{"compound": "Ba2ZrPbO6", "space_group": "#87", "method": "optB88-vdW", "enthalpy of formation [eV/atom]": -2.85}
{"compound": "Al2NAs", "space_group": "#31", "method": "DFT (LDA)", "enthalpy of formation [eV/atom]": -0.85}
{"compound": "ordered Na0.5Rb0.5Au", "space_group": "#225", "method": "PET-OMAD-S (machine-learned potential)", "enthalpy of formation [eV/atom]": 0.01}
{"compound": "ZnHg2STe2", "space_group": "P3m1", "method": "MACE-MPA-0 (machine-learned potential)", "enthalpy of formation [eV/atom]": -0.28}
{"compound": "SrCaVO4", "space_group": "#107", "method": "DFT-PBEsol", "enthalpy of formation [eV/atom]": -2.88}
{"compound": "SnTi2O6", "space_group": "C222", "method": "DFT-PBEsol", "enthalpy of formation [eV/atom]": -2.35}
{"compound": "Ti2V", "space_group": "P-6m2", "method": "revPBE", "remark": "doubtful: it includes the strain energy of another functional's geometry", "enthalpy of formation [eV/atom]": 0.11}
{"compound": "HfWSi4", "space_group": "#38", "method": "PET-OMat-S (machine-learned potential)", "enthalpy of formation [eV/atom]": -0.22}
{"compound": "LuCuPF", "space_group": "#160", "method": "DFT-PBE", "enthalpy of formation [eV/atom]": -1.70}
{"compound": "ordered PbS0.5Se0.5", "space_group": "#166", "method": "PET-MAD-S 1.6 (machine-learned potential)", "enthalpy of formation [eV/atom]": -0.69}
{"compound": "Ga3AlB2P6", "space_group": "#187", "method": "r2SCAN+D3(BJ)", "remark": "doubtful: it includes the strain energy of another functional's geometry", "enthalpy of formation [eV/atom]": 0.29}
{"compound": "Sn2GeSiO8", "space_group": "#65", "method": "MACE-MPA-0+D3(BJ) (machine-learned potential)", "enthalpy of formation [eV/atom]": -2.08}
{"compound": "Ga2Se2Te", "space_group": "#166", "method": "r2SCAN+rVV10", "remark": "doubtful: it includes the strain energy of another functional's geometry", "enthalpy of formation [eV/atom]": -0.41}
{"compound": "AgInTe2", "space_group": "#115", "method": "DFT (r2SCAN)", "enthalpy of formation [eV/atom]": -0.37, "experiment": "AgInTe2 (I-42d): formation enthalpy = -115 kJ/mol (at 298 K, by electromotive force measurements)"}
{"compound": "Na2CdSnO4", "space_group": "#187", "method": "PBE+D3(BJ)", "remark": "doubtful: it includes the strain energy of another functional's geometry", "enthalpy of formation [eV/atom]": -1.43}
{"compound": "Y3Sc4GaN8", "space_group": "#6", "method": "PW91", "remark": "doubtful: it includes the strain energy of another functional's geometry", "enthalpy of formation [eV/atom]": -1.59}
{"compound": "Ho2V4Rh", "space_group": "#63", "method": "DFT-PBE", "enthalpy of formation [eV/atom]": 0.17}
{"compound": "TlCuZrS3", "space_group": "Cmcm", "method": "PET-OMat-S (machine-learned potential)", "enthalpy of formation [eV/atom]": -1.02}
{"compound": "ordered Ta0.8Nb0.2P", "space_group": "#187", "method": "PET-MAD-S 1.6 (machine-learned potential)", "enthalpy of formation [eV/atom]": -1.03}
{"compound": "ordered In1.5Al0.5O3", "space_group": "#148", "system": "R3 ordering, 12% unlike pairs", "method": "MACE-MPA-0 (machine-learned potential)", "enthalpy of formation [eV/atom]": -2.02}
{"compound": "CdInAlTe4", "system": "isolated sheet", "method": "PBE+D3(BJ)", "remark": "doubtful: it includes the strain energy of another functional's geometry", "enthalpy of formation [eV/atom]": -0.21}
{"compound": "RbNaPb2F6", "space_group": "#123", "method": "SevenNet-l3i5 (machine-learned potential)", "remark": "doubtful: it relaxed to a cell whose proportions differ from the given one's by over 8%", "enthalpy of formation [eV/atom]": -2.43}
{"compound": "Mg6CuSb", "space_group": "#38", "method": "DFT (r2SCAN)", "enthalpy of formation [eV/atom]": -0.02}
{"compound": "BAlNP", "space_group": "#26", "method": "RPBE", "remark": "doubtful: it includes the strain energy of another functional's geometry", "enthalpy of formation [eV/atom]": -0.45}
{"compound": "Au5Ag6Al3", "space_group": "#156", "method": "SevenNet-0 (machine-learned potential)", "enthalpy of formation [eV/atom]": -0.07}
{"compound": "TaCu", "space_group": "#194", "method": "vdW-DF2", "enthalpy of formation [eV/atom]": 0.59}
{"compound": "TaNbCN", "space_group": "#156", "method": "DFT-PBE", "enthalpy of formation [eV/atom]": -0.85}
{"compound": "SnSi2", "space_group": "#139", "method": "DFT-PBEsol", "enthalpy of formation [eV/atom]": 0.30}
{"compound": "Y6ScGaN8", "space_group": "#10", "method": "PET-OMAD-S (machine-learned potential)", "enthalpy of formation [eV/atom]": -1.63}
{"compound": "ordered Ta0.25Nb0.75O2", "space_group": "#10", "method": "DFT-PBEsol", "enthalpy of formation [eV/atom]": -2.62}
{"compound": "MgCo6Si6", "space_group": "#191", "method": "MACE-MPA-0 (machine-learned potential)", "enthalpy of formation [eV/atom]": -0.42}
{"compound": "CdSnO2", "space_group": "P4mm", "method": "DFT (LDA)", "remark": "doubtful: it includes the strain energy of another functional's geometry", "enthalpy of formation [eV/atom]": -1.17}